Calculated properties

* InCoIrSc (No. 216): WC average DOS within approximately ±0.2 eV of the Fermi level 0.411 states/eV per atom, Fermi velocity averaged over the Fermi surface 2.935 10⁵ m/s
* NaAgTe (P63/mmc): vdW-DF3-opt1 (remark: doubtful: it includes the strain energy of another functional's geometry) formation energy from the elements -0.5 eV/atom
* TlY₂CsSe₄ (No. 187), +1% uniaxial strain along [0001], other dimensions held: DFT (PBEsol) (remark: without LO-TO splitting) ω_max(Γ) 224 cm^-1
* PNO (I212121): hybrid DFT (HSE06) calculated band gap 6.7 eV
* AlZr₃CN (No. 164): DFT (PBEsol) average DOS within approximately ±0.4 eV of the Fermi level 0.388 states/eV per atom, GH 106.4 GPa, Young's modulus (Voigt–Reuss–Hill average) 261.6 GPa, C11 306.6 GPa, C12 80.71 GPa, C13 102.8 GPa
* InZn₂PN₄ (No. 82): PBEsol on HSE06 bands + SOC one-third of the trace of the electron mobility tensor at room temperature 415.9 cm² V⁻¹ s⁻¹, electron mobility perpendicular to the c axis at room temperature 419.0 cm² V⁻¹ s⁻¹, c-axis electron mobility at room temperature 409.6 cm² V⁻¹ s⁻¹, p-type carrier mobility at room temperature (orientational average) 26.02 cm² V⁻¹ s⁻¹, basal-plane μp at room temperature 33.91 cm² V⁻¹ s⁻¹, c-axis μp at room temperature 10.21 cm² V⁻¹ s⁻¹
* ordered Ga₀.₂₅In₀.₇₅P₀.₇₅Sb₀.₂₅ (No. 8): DFT (r2SCAN) formation energy from the elements -0.3 eV/atom
* AlRh (No. 131): TPSS average volume per atom 14 Å3/atom
* Pt2CuGa (P4/mmm): DFT (r2SCAN) lowest q = 0 optical phonon frequency ν_opt (minus sign if imaginary) 82.77 cm^-1
* LaBrI2 (Cmcm), +3% biaxial strain in the (010) plane: HSE06+D3 average volume per atom 40 Å3/atom
* L12 Cu₃Pt, +1% uniaxial strain along [110]: hybrid DFT (HSE06) calculated band gap 0.0 eV [experiment: unstrained Cu3Pt (ordered L1_2, Pm-3m): band gap = 0 eV (metallic, no gap)]
* YLaRbKS₄ (No. 10): DFT (PBEsol) aggregate shear-wave velocity VS 2.649 km/s, Debye characteristic temperature from elastic data 290.2 K
* ZnRh₂Sc₃ (No. 123): DFT (r2SCAN) lowest q = 0 optical phonon frequency ν_opt (minus sign if imaginary) 93.74 cm^-1
* MoTa₃ (No. 65): hybrid DFT (HSE06) calculated band gap 0.0 eV
* PdTiZr (No. 129): WC average DOS within approximately ±0.2 eV of the Fermi level 0.878 states/eV per atom
* L12 SnPd₃ (No. 221): DFT (PBEsol) average volume per atom 16 Å3/atom [experiment: volume = 15.61 Å³/atom (diffraction)]
* Zr2Ir3In2 (R-3m): hybrid DFT (HSE06) average DOS within approximately ±0.2 eV of the Fermi level 0.211 states/eV per atom, GH 63.65 GPa, Young's modulus (Voigt–Reuss–Hill average) 169.4 GPa, C11 277.1 GPa, C12 123.3 GPa, C13 111.1 GPa
* ordered Cd₀.₂₅Zn₀.₇₅Se₀.₇₅Te₀.₂₅ (No. 156): DFT (PBEsol) lowest q = 0 optical phonon frequency ν_opt (minus sign if imaginary) 32.49 cm^-1, Tr(κL)/3 at room temperature 6.549 W m⁻¹ K⁻¹, lattice thermal conductivity perpendicular to the c axis at room temperature 7.058 W m⁻¹ K⁻¹, κl,avg (300 K, no isotope scattering) 6.752 W m⁻¹ K⁻¹
* ordered LaAlSe₀.₅S₁.₅ (No. 8): DFT (r2SCAN) harmonic mean of the directional hole effective masses 0.331 m₀, highest Γ-point phonon frequency of the simulation cell 390.1 cm^-1, energy relative to the composition-weighted average of LaAlSe₂ and LaAlS₂ in their Pm forms 19.89 meV per atom
* BeLi₂SiTe₄ (No. 82), at 4 GPa: DFT (PBEsol) average volume per atom 24 Å3/atom
* NbCs₃O₂S₂ (No. 44): DFT (PBEsol) formation energy from the elements -1.8 eV/atom
* PbSn₃Ge₄Si₄ (No. 1): hybrid DFT (HSE06) energy relative to the composition-weighted average of SnGeSi and PbGeSi in their C2/m forms 3.149 meV per atom
* MgCuAgHfTe4 (I-4): hybrid DFT (HSE06) (remark: doubtful: it includes the strain energy of another functional's geometry) energy relative to the composition-weighted average of MgCu₂HfTe₄ and MgAg₂HfTe₄ in their I4̄2m forms -1.440 meV per atom
* Al₃Au₄ (No. 139), +5.4% shear strain between [110] and [001]: vdW-DF-cx average DOS within approximately ±0.2 eV of the Fermi level 0.168 states/eV per atom